DFT results

ZrTiInN (space group P-3m1) was studied in Boltzmann equation in r²SCAN (remark: without scattering by electrons; metallic, and in good metals electrons carry most of the heat; the lattice part leaves out scattering by electrons, so may be too high), where its ratio of maximum to minimum directional lattice thermal conductivity at 300 K from the Boltzmann transport equation with the r2SCAN functional equals 2.76, its r2SCAN BTE phonon thermal conductivity κ_ph in the direction of poorest heat conduction at 300 K equals 6.40 W/(m K) and its r²SCAN-calculated mean κ_ph at 300 K equals 13.94 W/(m K).
CuGeAsSe (space group Pca21) (temperature: 300) was studied in r²SCAN+rVV10, where its r2SCAN Boltzmann-transport lattice thermal conductivity κ_l along the best-conducting direction at 300 K equals 8.10 W/(m K), its Tr(κ_L)/3 of the isotopically pure material at 300 K (BTE, r2SCAN functional) equals 7.55 W/(m K), its Γ_4ph/Γ_total of heat-carrying phonons at 300 K (r2SCAN, BTE) equals 12.0 %, its MFP below which phonons contribute 50% of κ_lat at 300 K (r²SCAN, BTE) equals 161.0 nm, its lattice thermal conductivity along the a axis at 300 K from the Boltzmann transport equation with r2SCAN equals 7.27 W/(m K) and its lattice thermal conductivity along the b axis at 300 K (BTE, r2SCAN) equals 6.98 W/(m K).
Within r2SCAN, CaGdSb (space group I4/mmm) is found to have a formation energy per atom of -1.02 eV/atom.
Na2MgSnS4 (space group I-4) (temperature: 300, mass of: Mg, mass: 112.0) was studied in Boltzmann equation in the hybrid HSE06, with Mg's mass set to 112, where its coherence fraction κ_C/κ_L at 300 K (HSE06 phonon BTE, one element's mass changed) equals 7.68 %, its Γ_4ph/Γ_total of heat-carrying modes (300 K, BTE, HSE06, modified mass for one element) equals 13.9 %, its median mean free path for heat conduction at 300 K from the phonon Boltzmann equation with HSE06 and a modified mass for one element equals 26.4 nm, its a-axis lattice thermal conductivity at 300 K (BTE, HSE06, atomic mass of one element modified) equals 2.35 W/(m K), its lattice thermal conductivity along the b axis at 300 K from the Boltzmann transport equation in HSE06 with the atomic mass of one element changed equals 2.35 W/(m K) and its c-axis κ_L at 300 K (HSE06, phonon BTE, one element's mass modified) equals 2.24 W/(m K).
CuNbO3 (space group C2/m) was studied in r2SCAN, where its magnetization M equals 0.00 μB/atom.
Within r2SCAN, C15 SrPt2 is found to have a formation energy per atom of -0.95 eV/atom.
Nb2Ru3Cd (space group P4/mmm) was studied in r2SCAN, where its bulk modulus B equals 196 GPa.
Within r²SCAN+rVV10, LiRhAl3 (space group Cmcm) is found to have an intermediate-to-maximum principal plasma frequency ratio of 1, a solar absorptance of a flat surface of 41 %, a luminous transmittance in daylight (10 nm film) of 29 %, a localized surface plasmon resonance quality factor −ε_1/ε_2 at 633 nm of 0.03, a reflectivity R(λ = 633 nm) of 50 % and a variation of reflectance R with polarisation at 633 nm of 11 points.
Within r2SCAN, Rb2AgScF6 (space group Fm-3m) is found to have a ρ_calc of 4.24 g cm⁻³, an energy above the lowest-energy combination of other phases of -1 meV/atom and a crystal binding energy relative to isolated atoms of 4.54 eV/atom.
Within r2SCAN, Pd4Cu5Al (space group P-1) is found to have a bulk modulus B of 171 GPa.
Rb2AgScCl6 (space group Fm-3m) was studied in HSE06, where its calculated minimum direct band gap equals 4.88 eV.
Within HSE06, Mg2Te3O8 (space group C2/c) is found to have a calculated minimum direct band gap of 4.96 eV, a ρ_calc of 4.84 g cm⁻³ and an energy above the lowest-energy combination of other phases of -28 meV/atom.
InSbTe4 (space group C2/m) was studied in HSE06+D3, where its ρ_calc equals 7.05 g cm⁻³ and its energy above the lowest-energy combination of other phases equals 80 meV/atom.
The (20-1) facet of Ho2Re2C3 (space group C2/m) was studied in r2SCAN, where its γ_surf equals 2.30 J/m².
Within r2SCAN, Be2PbSiP4 (space group I-4) is found to have a lattice thermal conductivity along the a axis at 300 K from the Boltzmann transport equation with r2SCAN of 30.25 W/(m K), a lattice thermal conductivity along the b axis at 300 K (BTE, r2SCAN) of 30.25 W/(m K), a phonon thermal conductivity along the c axis at 300 K from r2SCAN Boltzmann transport calculations of 24.41 W/(m K), a MFP below which phonons contribute 50% of κ_lat at 300 K (r²SCAN, BTE) of 544.8 nm, a Tr(κ_L)/3 of the isotopically pure material at 300 K (BTE, r2SCAN functional) of 28.56 W/(m K) and a Γ_4ph/Γ_total of heat-carrying phonons at 300 K (r2SCAN, BTE) of 5.4 %.
Within r2SCAN, NdPd2Ag3 (space group Imm2) is found to have a ρ_calc of 9.96 g cm⁻³, an energy above the lowest-energy combination of other phases of -1 meV/atom and a DOS at the Fermi level of 0.29 per eV per atom.
Y6GaSi2 (space group Immm) was studied in r2SCAN, where its ρ_calc equals 4.72 g cm⁻³, its energy above the lowest-energy combination of other phases equals 31 meV/atom, its crystal binding energy relative to isolated atoms equals 4.71 eV/atom and its DOS at the Fermi level equals 0.64 per eV per atom.
SrMnTeO6 (space group P312) was studied in r2SCAN, where its formation energy per atom equals -2.05 eV/atom.
Within r2SCAN, MgPt7 (space group Fm-3m) is found to have a ρ_calc of 18.96 g cm⁻³, an energy above the lowest-energy combination of other phases of -18 meV/atom, a crystal binding energy relative to isolated atoms of 5.53 eV/atom and a DOS at the Fermi level of 1.14 per eV per atom.
Within r2SCAN, CsSbS2 (space group P21/c) (remark: without LO-TO splitting) is found to have a highest Γ-point phonon frequency of 381 cm⁻¹.
Within HSE06, on the structure from r²SCAN+rVV10, HgP2 (space group P63/mmc) is found to have an ε_∞ (HSE06) of 19.61.
The (10-1) facet of Ho5SiS5 (space group Cm) was studied in r2SCAN, where its γ_surf equals 0.65 J/m².
Within r2SCAN, CrNi9Ge2 (space group P4/mmm) (remark: the magnetic order is undecided) is found to have a magnetization M of 0.16 μB/atom.
defect chalcopyrite ZnGa2Te4 (space group I-4) was studied in HSE06, where its electron density-of-states effective mass (HSE06) equals 0.43 mₑ, its electron complexity factor (HSE06) equals 1, its smallest principal electron effective mass (HSE06) equals 0.36 mₑ, its largest principal electron effective mass (HSE06) equals 0.45 mₑ, its minimum vertical separation between the two lowest conduction bands near the CBM (HSE06) equals 0.09 eV and its assured HSE06 conduction-band complexity factor equals 0.9.
Sc2O2S (space group P63/mmc) was studied in r²SCAN's bands fitted to HSE06's (with spin-orbit coupling), where its E_g used (HSE06+SOC) equals 3.16 eV.
raspite-type PbWO4 was studied in HSE06, where its calculated minimum direct band gap equals 3.92 eV. Experiment gives PbWO4 (P21/c) an optical gap of 3.75 eV (6 K, exciton band from reflectance with Kramers-Kronig analysis).
Sc5Zr5Ga6 (space group Amm2) was studied in r2SCAN, where its ρ_calc equals 5.58 g cm⁻³, its energy above the lowest-energy combination of other phases equals 16 meV/atom, its crystal binding energy relative to isolated atoms equals 4.68 eV/atom and its DOS at the Fermi level equals 0.73 per eV per atom.
Within perturbation theory (r²SCAN), skutterudite Ge3Ir2S3 is found to have an ε_∞ used in AMSET of 12.0.
Within r²SCAN+DMFT at 600 K with no U on the anions, Ti3NbN4 (space group Pm-3m) is found to have a ∫σ_DMFT(ω)dω/∫σ_band(ω)dω for ħω below 0.5 eV of 90 %, a DMFT-calculated visible light transmission (VLT) through a 10 nm metal layer of 61 %, a DMFT solar absorptance of a flat surface of 20.3 %, a DMFT absorption coefficient at 5000 nm of 78.0 per μm, a DMFT reflectance at 5000 nm of 97 % and a paramagnetic gap from the DMFT optics calculation of 0.0 eV.
Within ensemble Monte Carlo (on r²SCAN's valleys corrected by HSE06), BaSrMgAs2 (space group Cmc21) is found to have a relative decrease in electron velocity between the peak-velocity field and twice that field of 25 %, a peak electron drift velocity of 1.17 10⁷ cm/s, an electric field to reach 90% of the maximum electron drift velocity of 47 kV/cm, an electron drift mobility in the field direction from Monte Carlo simulation of 240 cm2/V·s, an electron peak-velocity field of 63 kV/cm and an ensemble-averaged electron energy at a field strength of 100 kV/cm of 0.409 eV.
Within r²SCAN+rVV10, harmonic, Y2Sn3Sb (space group Amm2) (element: Sn) is found to have a r2SCAN frequency of the lowest optical mode at Γ (negative values denote imaginary frequencies) of 59 cm⁻¹, a r2SCAN frequency of the highest-lying Γ phonon before the LO-TO correction of 192 cm⁻¹, a lowest r2SCAN phonon frequency at zone-boundary points q = G/2 (negative if imaginary) of 41 cm⁻¹, a frequency of the most unstable phonon mode from r2SCAN (negative, or 0 if all modes are stable) of 0 cm⁻¹, a highest r2SCAN phonon frequency of 198 cm⁻¹ and an average phonon frequency ⟨ω⟩ calculated with r2SCAN of 115 cm⁻¹.
Within r2SCAN, Sc6MgIr5 (space group Immm) is found to have a mean atomic volume of 17.1 Å3/atom.